DFT results

HSE06 run on CsAgO in I4/mmm finished: average volume per atom = 27.8 Å3/atom; vs lab value: volume = 26.96 Å³/atom (diffraction)
r2SCAN run on Ag3AsO4 in P-43n, Sc substituting for As, 1 in 4 finished: N(E) within ~0.4 eV of E_F = 0.401 states/eV per atom
OFR2 run on Ti4Al5 in I4/mmm (remark: doubtful: it includes the strain energy of another functional's geometry) finished: ΔH_f = -0.38 eV/atom
r2SCAN+SOC run on HfTiVTa2C5 in Pm (remark: doubtful: it includes the strain energy of another functional's geometry) finished: ΔH_mix relative to Ti2VTa2C5 (R3m) and Hf2VTa2C5 (R3m) = 11.12 meV/atom
r2SCAN run on Y2Ti2O5S2 in I4/mmm finished: average volume per atom = 14.8 Å3/atom
r2SCAN run on MnRu2As in Fm-3m, (110)-oriented surface, 6.3 Å film finished: work function = 4.40 eV
HSE06 run on SrRhGe3 in I4mm, (100)-oriented surface, 8.8 Å film finished: N(E) within ~0.2 eV of E_F = 0.454 states/eV per atom
r2SCAN run on Ti2IrGe2 in C2/m, (001)-oriented surface, 8.4 Å film finished: N(E) within ~0.2 eV of E_F = 0.545 states/eV per atom
r2SCAN run on Ti4VIr3 in I4/mmm, (100) surface, 4.3 Å film finished: surface energy = 2.12 J/m^2
PBEsol run on HfZr2TiN4 in P4mm, (110)-oriented surface, 4.5 Å film finished: N(E) within ~0.2 eV of E_F = 0.485 states/eV per atom
PBEsol run on Mg8C8GeN15 in R3m, close pair finished: M_tot per cell = 2 μ_B, largest local spin magnetic moment μ_spin = 0.205 μ_B, pair association energy (negative favors association) = -2.656 eV
r2SCAN run on SrCaNb2O6 in I-42m, (100)-oriented surface, 5.6 Å film finished: surface energy = 1.33 J/m^2
rev-vdW-DF2 run on Mg4Au2Zn in R-3m, tin substitutional on zinc (Sn_Zn), 1 in 7 finished: N(E) within ~0.4 eV of E_F = 0.312 states/eV per atom
r2SCAN run on Y6RuIn2 in P31m, Cd substituting for In, 1 in 6 finished: cell parameter a = 8.539 angstrom, cell length c = 3.960 angstrom, average distance from the impurity site to the 9 nearest atoms = 3.285 angstrom, change in cell volume per atom = -0.243 %
r2SCAN run on In4AlP3As2 in I-4m2 finished: electron band mass = 0.08 m_e
PBEsol run on Ti3In in Pm-3n, neutral vacant titanium site (Va_Ti), 32-atom cell finished: N(E) within ~0.4 eV of E_F = 1.371 states/eV per atom
rVV10 run on Cu2As2ClF9 in P1, far pair (remark: not the ground state) finished: calculated widest band gap in the vicinity of the Fermi level = 2.442 eV, calculated E_LUMO − E_HOMO = 0.542 eV
r2SCAN-L run on H2MnPCO6 in C2/m finished: calculated widest band gap in the vicinity of the Fermi level = 2.100 eV, calculated E_LUMO − E_HOMO = 2.100 eV
PBEsol run on Hf2NbVN4 in Cm finished: average volume per atom = 10.6 Å3/atom
r2SCAN run on BaMgAg in Pnma, (001)-oriented surface, 4.5 Å film finished: ⟨d_NN⟩ = 2.922 angstrom, slab thickness between the outermost nuclei = 3.481 angstrom, minimum distance between any two atoms = 2.773 angstrom
HSE06 run on YScCu2Ga2 in P-3m1 finished: N(E) within ~0.4 eV of E_F = 0.374 states/eV per atom
HSE06 run on Ta5Cu4Ge4 in I4/m, (101) surface, 3.4 Å film finished: calculated bandgap = 0.00 eV
HSE06 run on Na4AlGaF10 in C2/m finished: average bond length from Al to its 6 closest atoms = 1.807 angstrom, average bond length from Ga to its 6 closest atoms = 1.893 angstrom
r2SCAN run on BaMgAuAg in R3m, neutral vacant magnesium site (Va_Mg), 32-atom cell finished: average outward breathing displacement of the defect's nearest neighbours = -0.041 angstrom, largest displacement magnitude among host-lattice atoms = 0.138 angstrom
r2SCAN run on B20 PdAl finished: cell parameter a = 4.865 angstrom, crystal density = 7.697 g/cm³, ⟨d_NN⟩ = 2.555 angstrom, minimum distance between any two atoms = 2.555 angstrom; vs lab value: a = 4.867 Å (FeSi type (B20), high-temperature phase); PdAl (rhombohedral, R-3): density = 7.75 g/cm³ (298 K, X-ray density, X-ray diffraction)
HSE06 run on Zr5S2 in C2/c, (001)-oriented surface, 9.6 Å film (remark: doubtful: it includes the strain energy of another functional's geometry) finished: surface energy = 1.75 J/m^2
MACE-MPA-0 (machine-learned potential) run on GeCr2VSe4S2 in P1 finished: average volume per atom = 20.0 Å3/atom
HSE06 run on BaO2 in Cmce, sulfur substitutional on oxygen (S_O) (site 1 of 2), 1 in 16 (remark: doubtful: it includes the strain energy of another functional's geometry) finished: substitution energy = 0.49 eV
r2SCAN run on InAl5P2As4 in Pm, neutral vacant arsenic site (Va_As) (site 2 of 4), 24-atom cell finished: calculated widest band gap in the vicinity of the Fermi level = 0.699 eV, calculated E_LUMO − E_HOMO = 0.000 eV
PBEsol run on LaRh2SbAs in P4/nmm, (100)-oriented surface, 6.6 Å film finished: surface energy = 1.27 J/m^2
HISS run on tavorite LiFeSO4F, tellurium substitutional on sulfur (Te_S), 1 in 4 (remark: doubtful) finished: calculated widest band gap in the vicinity of the Fermi level = 2.236 eV
r2SCAN run on KAg2VO4 in I-42m (remark: doubtful) finished: electron band mass = 1.18 m_e